First-principles data

When Zr2GaS3 (space group P-3m1, trigonal) (at 0.5 GPa) is calculated with MACE-MPA-0 (machine-learned potential) (remark: doubtful: it relaxed to a cell whose proportions differ from the given one's by over 8%), the V/N is 19.7 Å³/atom.

When ordered Ge0.7Si0.3 (space group R3m, rhombohedral) (+0.8% biaxial strain in the (10-10) plane) is calculated with GFN1-xTB (tight binding), the V/N is 23.9 Å³/atom.

When Sr3Al2Sn2 (space group Immm, orthorhombic) is calculated with MACE-MPA-0 (machine-learned potential), the V/N is 31.6 Å³/atom. Measurements on it find a volume of 31.21 Å³/atom (diffraction).

We ran DFT-r2SCAN on ordered Pd2Ge0.5Sn0.5 (space group P-6m2, hexagonal) (at 7.5 GPa) and found that its V/N is 15.3 Å³/atom.

We ran DFT (LDA) on ordered Ba0.5Sr0.5O (space group R-3m, rhombohedral) (P2/m order) and found that its V/N is 18.4 Å³/atom.

We ran DFT-PBE on CSi3 (space group R3m, rhombohedral) and found that its V/N is 14.8 Å³/atom.

We ran DFT-PBEsol on Mg2ZnO3 (space group P-3m1, trigonal) (-1% biaxial strain in the (11-20) plane) and found that its V/N is 9.3 Å³/atom.

We ran PET-OMat-S (machine-learned potential) on LaInGa (space group P-6m2, hexagonal) (-0.75% biaxial strain in the (10-10) plane) and found that its V/N is 26.7 Å³/atom.

When ordered Mg0.5Hg0.5S (space group R3m, rhombohedral) (+1.5% biaxial strain in the (0001) plane) is calculated with DFT-r2SCAN, the V/N is 24.7 Å³/atom.

When ordered In0.5Ga0.5As (space group P3m1, trigonal) (+1.5% biaxial strain in the (11-20) plane) is calculated with PET-MAD-S 1.6 (machine-learned potential), the V/N is 26.2 Å³/atom.

When HfWSe5 (space group I4mm, tetragonal) is calculated with PET-MAD-S 1.6 (machine-learned potential), the V/N is 39.6 Å³/atom.

When ordered Sn0.25Si0.75 (space group Cmcm, orthorhombic) is calculated with PET-OMat-S (machine-learned potential), the V/N is 23.8 Å³/atom.

We ran DFT-PBEsol on Ag5CuSn2 (space group Pmm2) (+1.5% biaxial strain in the (001) plane) and found that its V/N is 17.7 Å³/atom.

We ran DFT-PBE on In2GaAs3 (space group P3m1, trigonal) and found that its V/N is 27.7 Å³/atom.

When LiLaTe2O8 (space group I-4, tetragonal) is calculated with DFT-PBEsol, the V/N is 13.3 Å³/atom.

When PbTiO3 (space group P4mm, tetragonal) (+1.2% biaxial strain in the (001) plane) is calculated with DFT-r2SCAN, the V/N is 12.7 Å³/atom. In the lab, unstrained PbTiO3 (P4mm) shows a volume of 12.67 Å³/atom (158 K, diffraction).